Calculated properties

Compound, Space group, Case, Theory, Remark, Result, expt.
Cr3 Hf2 N6 Zr1, Amm2, external pressure of 12 GPa, DFT (PBE), -, calculated E_gap 0.00 eV, -
Tl2CsScF6, I4/m, -, PET-MAD-S 1.6+D3(BJ) (machine-learned potential), -, volume 19.8 Å³/atom, -
rutile TiO2, P42/mnm, +2.4% biaxial strain in the (001) plane, DFT (PBEsol), -, E_strain 12.33 meV/atom; average in-plane stress (tensile positive) 8.000 GPa, -
Ni, Fm-3m, -, DFT (PBEsol), -, single-crystal elastic constant C12 188.0 GPa; single-crystal elastic constant C44 154.5 GPa; highest spin moment of any atom 0.659 μ_B; Poisson's ratio (Voigt–Reuss–Hill average) 0.294; longitudinal wave velocity of the polycrystalline aggregate 6.375 km/s; shear sound speed (polycrystalline) 3.443 km/s, "C12 154.9 GPa (fcc, 298 K), C44 125 GPa (cubic, single crystal, 298 K), ordered moment 0.6 μB (fcc, for Ni, 0 K, neutron diffraction), Poisson's ratio 0.31 (polycrystal, 295 K), longitudinal speed of sound 5810 m/s, or 5.81 km/s (fcc, 293 K), transverse speed of sound 2.96 km/s (293 K, isotropic solid)"
Hg1 S3 Se2 Zn4, Cm, "+2% equibiaxial strain in (0001), other strain components zero", DFT (PBEsol), -, E_strain 7.361 meV/atom; average in-plane stress (tensile positive) 2.790 GPa, -
Pb1 Se5 Zn4, I4/mmm, external pressure of 1.5 GPa, DFT (PBE), doubtful, density of electronic states g(E) within roughly 0.2 eV on either side of the Fermi level 0.168 states/eV per atom, -
Cd1 O3 Sn1, C2/m, -, MACE-MPA-0 (machine-learned potential), -, lowest optical-branch frequency at the BZ center (negative for an imaginary mode) -76.61 cm⁻¹, -
HfTi2N3, Immm, -1.2% uniaxial strain along [100], DFT (PBE), -, a 3.051 Å; b-axis lattice constant 4.366 Å; cell length c 9.297 Å; crystallographic density Dx 8.480 g cm⁻³; average nearest-neighbor distance ⟨dNN⟩ 2.142 Å; distance from titanium to the closest atom in its first coordination shell 2.121 Å, -
Ag3 Br2 H1, P3̄m1, -, RPBE, -, ΔHf -0.08 eV per atom, -
O8 Si1 Ti3, C2/m, (001) plane strained biaxially by +1%, DFT (PBEsol), -, a 9.026 Å; b-axis lattice constant 5.840 Å; cell length c 4.455 Å; crystallographic density Dx 4.238 g cm⁻³; average nearest-neighbor distance ⟨dNN⟩ 1.857 Å; distance from oxygen to the closest atom in its first coordination shell 1.797 Å, -
K3 Nb1 S9 Ta2, P4/mmm, -, hybrid DFT (HSE06), -, calculated E_gap 0.00 eV, -
Li12WMoN8, P-4m2, -, DFT (PBEsol), -, me* 2.71 m_e, -
α-Ti, P6₃/mmc, under uniaxial strain of +1.5% in the [0001] direction, PET-OMAD-S (machine-learned potential), without LO-TO splitting, highest optical phonon frequency at Γ 206 cm⁻¹, -
Ge3 Ni3 Pd1 Si1, Pm, -, DFT (PBE), -, ΔHf -0.32 eV per atom, -
ferroelectric LiNbO₃, -, -, DFT (PBE), doubtful, me* 1.45 m_e, -
Co1 O6 Pr2 Zr1, Fm3̄m, -, DFT (PBE), -, density of electronic states g(E) within roughly 0.2 eV on either side of the Fermi level 1.675 states/eV per atom; spin polarization near EF 99.00 %; highest spin moment of any atom 2.271 μ_B, -
Co2 Fe3 Ni7, P4̄m2, (001) plane strained biaxially by -2.4%, PW91, -, net spin moment 1.34 μ_B/atom, -
Rb3CrF7, P4/mbm, -, DFT (r2SCAN), -, net spin moment 0.18 μ_B/atom, -
W4Se5S3, Cm, -2.4% biaxial strain in the (100) plane, GFN1-xTB (tight binding), -, "calculated direct gap Eg,dir 1.454 eV", -
B1 CsBr, -, -, hybrid DFT (HSE06), -, "calculated direct gap Eg,dir 5.403 eV", CsBr (Pm-3m): band gap 7.3 eV
ferroelectric orthorhombic HfO₂, -, -, DFT (LDA), -, "calculated direct gap Eg,dir 4.361 eV", "HfO2 (monoclinic, P21/c): smallest direct gap 5.61 eV (powder, 300 K, diffuse reflectance)"
Pb2 S1 Se2 Sn2 Te1, P4/mmm, (100) plane strained biaxially by +1.5%, PET-OMat-S (machine-learned potential), -, volume 30.2 Å³/atom, -
Pb3ZnS2Se2, P3m1, -, MACE-MPA-0 (machine-learned potential), -, ΔHf -0.44 eV per atom, -
Hf1 S4 Zr1, C2/m, (100) plane strained biaxially by +0.5%, PBE+D3(BJ), -, directional harmonic mean hole mass ⟨1/mh*⟩⁻¹ 0.652 m_e; E_strain 0.497 meV/atom; average in-plane stress (tensile positive) 0.813 GPa, -